Computed values

PBEsol run on Ba4CaBi2O2 in P4/mmm finished: bulk modulus = 41 GPa
PBEsol run on Ag2LaY3 in P4/mmm finished: bulk modulus = 51 GPa
r2SCAN run on PbSi5 in Imm2 finished: bulk modulus = 79 GPa
r2SCAN run on rhombohedral BaTiO3 in R3m finished: bulk modulus = 118 GPa; vs experimental value: bulk modulus = 124 GPa (rhombohedral perovskite, 175 K, high-pressure neutron powder diffraction)